[GGA-PBEsol] BaFe2ZrO6 (space group P4/mmm): volume = 10.7 Å³/atom
[GGA-PBE] SrHfO3 (space group Cmcm): volume = 14.0 Å³/atom
[GGA-PBEsol] rutile (titanium dioxide): volume = 10.4 Å³/atom [experiment: volume 10.38 Å³/atom (diffraction)]
[SCAN] zincblende Si0.5Ge0.5: volume = 21.3 Å³/atom